Calculated properties

Formula  Symmetry  Functional  Result  experimental value
A15 trivanadium silicide  -  r²SCAN  volume 12.8 Å³ per atom  volume 13.30 Å³/atom (diffraction)
CsIO3  R3m  r²SCAN  density 4.96 g/cm³; energy above competing phases -102 meV/atom; cohesive energy 3.11 eV/atom  CsIO3 (phase not stated): density 4.85 g/cm³ (298 K)